Computed values

According to GFN1-xTB (tight binding), moissanite-6H (SiC) (-1.2% biaxial strain in the (11-20) plane) has an electron effective mass of 0.59 m_0. As measured, unstrained SiC (6H, P63mc) has an electron mass of 0.69 m_e.
According to LAK, MgHfSi₂O₇ [C2, #5] (+3% uniaxial strain along [010]) has an electron effective mass of 0.68 m_0.
At the PBE level, alpha-NaH₂N shows an electron effective mass of 0.44 m_0.
According to PBEsol, Ba2CaTeO6 [Fm-3m] has an electron effective mass of 0.46 m_0.
At the PBEsol level, HfZr2SiO8 [Pmm2] shows an electron effective mass of 0.40 m_0.
According to PBE, PbSnSTe [Pmm2, #25] (+3% biaxial strain in the (001) plane, other dimensions held) (remark: doubtful: the gap is so narrow that the bands may be inverted) has an electron effective mass of 0.14 m_0.
According to PBEsol, SnSiO₄ [P6₃mc, #186] (on the lattice of GeSiO4) has an electron effective mass of 0.59 m_0.
At the PBE level, MgTiO3 [R3m] shows an electron effective mass of 0.45 m_0.
At the PBE level, M'-LuTaO₄ (+3% biaxial strain in the (001) plane, other dimensions held) shows an electron effective mass of 2.42 m_0.
At the rev-vdW-DF2 level, W₂SSe₃ [P3m1, #156] (-1.2% biaxial strain in the (0001) plane) shows an electron effective mass of 0.46 m_0.
According to LDA, Pb₃ZrTi₂O₉ [P4mm, #99] (+1.5% biaxial strain in the (001) plane) has an electron effective mass of 0.86 m_0.
At the PBE+D3(BJ) level, ZrPtS₄ [P2/m, #10] (-4.5% biaxial strain in the (100) plane, other dimensions held) (remark: doubtful: the gap is so narrow that the bands may be inverted) shows an electron effective mass of 0.60 m_0.
According to PBE, Li₂HSeCl [Imma, #74] has an electron effective mass of 0.49 m_0.
At the LDA level, Y₂InGaO₆ [P6̄m2, #187] (+1.2% shear strain between [11-20] and [0001]) shows an electron effective mass of 0.36 m_0.
According to PBEsol, CdAlGaS₄ [I4̄, #82] (-2% biaxial strain in the (110) plane) has an electron effective mass of 0.24 m_0.
According to PBEsol, Li₂TaNbO₆ [R3, #146] (+2.4% uniaxial strain along [11-20]) has an electron effective mass of 0.96 m_0.
At the LDA level, Na₂Bi₂Te₃Se [Imm2, #44] shows an electron effective mass of 0.09 m_0.
According to r2SCAN, Sc₅In₃N₈ [Pmm2, #25] has an electron effective mass of 0.38 m_0.
According to PBEsol, Na3Li3CdBr8 [C2/m] (+1.5% biaxial strain in the (100) plane) has an electron effective mass of 0.38 m_0.
According to r2SCAN, TlAu3S2 [C2/m] (remark: doubtful) has an electron effective mass of 0.26 m_0.
At the PBE level, Mg₃Zn₅O₈ [Pm, #6] shows an electron effective mass of 0.24 m_0.
At the LDA level, 10H-ZnS (-1% uniaxial strain along [11-20]) shows an electron effective mass of 0.15 m_0. Measurements on unstrained ZnS (F-43m) find an electron mass of 0.2 m_e (infrared cyclotron resonance in pulsed fields).
According to PBEsol+D3(BJ), Cs2ClBr [P4/mmm] (+1.5% biaxial strain in the (001) plane) has an electron effective mass of 0.48 m_0.
According to r2SCAN, o-P₂O₅ has an electron effective mass of 0.53 m_0.